Benchmark for η-Mo4O11

Volume: lab: 14.87 Å³/atom (diffraction) | calculated: r2SCAN 14.96 Å³/atom
Formation energy: lab: -2834 kJ/mol, or -1.9579 eV/atom (formation enthalpy, mP60, single crystal, 298.15 K, derived from peritectic phase equilibrium) | calculated: r2SCAN -2.113 eV/atom